DFT results

orthorhombic VCuCaO4 (Cmcm)
functional: HSE06 hybrid DFT
calculated least direct gap: 2.56 eV

tetragonal In2ZnGeN4 (I-42m)
functional: r2SCAN+rVV10
volume: 13.3 Å³/atom

cubic TiC2O6 (Pa-3)
functional: HSE06 hybrid DFT
calculated band gap: 3.83 eV

hexagonal Bi3Sr5 (P63/mcm)
functional: GGA-PBEsol
density: 5.96 g/cm³
energy above competing phases: -37 meV/atom
states at Fermi level: 0.17 per eV per atom
experimental value: density 5.77 g/cm³ (Mn5Si3 type, X-ray diffraction)

UIrGe (Pnma)
functional: r2SCAN+rVV10
shear modulus: 58 GPa
Young's modulus: 155 GPa

half-Heusler PdMnSb (F-43m)
functional: r2SCAN meta-GGA
calculated band gap: 0.00 eV

tetragonal Al2SiTe(110) surface (I-42d)
functional: band alignment in G0W0 (on r2SCAN's bands)
ionisation energy by G0W0 at the most stable face: 5.83 eV
electron affinity by G0W0: 4.00 eV

zincblende MgTe, point defect As_{Te}
functional: the study of a defect in DD-RSH-CAM (with r2SCAN+rVV10's lattice and size correction)
defect's donor level by DD-RSH-CAM, below the conduction-band bottom: 3.22 eV
defect's acceptor level by DD-RSH-CAM, above the valence-band top: 1.19 eV
defect's deepest level by DD-RSH-CAM, from the nearer band edge: 1.19 eV

tetragonal tungsten bronze Nb5Ba3O15
functional: r2SCAN meta-GGA
energy of formation: -3.12 eV/atom

Ba8Zr7TaO24 (Pm-3m)
functional: r2SCAN0
energy of formation: -3.58 eV/atom

orthorhombic Sn15ZnPt16Mg32 (Fmm2)
functional: r2SCAN meta-GGA
net moment: 0.00 μB/atom

orthorhombic AgSr2Ba (Pnma)
functional: r2SCAN meta-GGA
volume: 45.5 Å³/atom

Li2ZnGe (F-43m)
functional: r2SCAN+rVV10
net moment: 0.00 μB/atom

rhombohedral Co12PrB6 (R-3m)
functional: r2SCAN meta-GGA
remark: 4f moments left out
net moment: 0.51 μB/atom
experimental value: saturation moment per atom 0.442 μB (4 K, at 2 T)

tetragonal Pb2LaNa(211) surface (P4/mmm)
functional: DFT-LDA
surface energy: 0.74 J/m2

LaCo10Ga3 (Fmm2), (100) surface
functional: RPBE
adsorption energy of O by RPBE: -1.22 eV

h-RuZrP (P-62m)
functional: r2SCAN meta-GGA
net moment: 0.00 μB/atom

triclinic Cu3Na2Ge4O12 (P-1)
functional: r2SCAN meta-GGA
shear modulus: 37 GPa
Young's modulus: 93 GPa

orthorhombic AlCaSr2O4F (Fmmm)
functional: r2SCAN meta-GGA
volume: 13.4 Å³/atom

orthorhombic AuAgBa4O6 (Cmcm)
functional: r2SCAN meta-GGA
volume: 18.4 Å³/atom
experimental value: volume 18.22 Å³/atom (diffraction)

tetragonal Ni15Co4Ge (P4/mmm), double counting: fixed, kelvin: 600
functional: r2SCAN+DMFT at 600 K with a fixed double counting
magnetic ions' share of the states at the poorer edge of the gap by DMFT, taken as 0 if there is no gap or a wide band sets it: 0.00 %

tetragonal PbBe2GeP4 (I-4), start: r²SCAN
functional: GW (G₀W₀@r2SCAN)
calculated band gap: 0.90 eV

Hg2CdS3 (Cmc21), (310) surface
functional: r2SCAN+rVV10
remark: perhaps lowered by a distortion
surface energy: 0.38 J/m2

Co20Al3B6 (Fm-3m), (111) surface
functional: RPBE
adsorption energy of H by RPBE: -0.40 eV
adsorption energy of CH3 by RPBE: 0.65 eV
adsorption energy of H less that of CH3 by RPBE: -1.05 eV

rhombohedral Sn3BaO4 (R-3m)
functional: r2SCAN meta-GGA
density: 5.00 g/cm³
energy above competing phases: 215 meV/atom
cohesive energy: 4.57 eV/atom

Sr2CaZr3O9 (P4/mmm), (110) surface, atoms: as cut, against: GaAs
functional: band alignment (HSE06, as a correction to r2SCAN+rVV10)
barrier for electrons from GaAs by HSE06: -0.54 eV
barrier for holes from GaAs by HSE06: 3.97 eV
limiting barrier from GaAs by HSE06: -0.54 eV

orthorhombic InNi2Th (Pmma)
functional: r2SCAN meta-GGA
volume: 18.9 Å³/atom

hexagonal GeSb4Te7 (P-3m1)
functional: r2SCAN+rVV10
net moment: 0.00 μB/atom

ScInS3 (Fddd)
functional: HSE06 hybrid DFT
calculated band gap: 2.16 eV

orthorhombic AgY2S(111) surface (Cmcm)
functional: r2SCAN meta-GGA
work function: 3.11 eV

trigonal Al15MoC8 (P3m1)
functional: r2SCAN meta-GGA
energy of formation: 0.04 eV/atom

2H-CoBaO3 (P63/mmc)
functional: r2SCAN meta-GGA
density: 6.22 g/cm³
cohesive energy: 5.11 eV/atom
states at Fermi level: 0.495 per eV per atom
experimental value: density 6.1 g/cm³ (BaNiO3 type)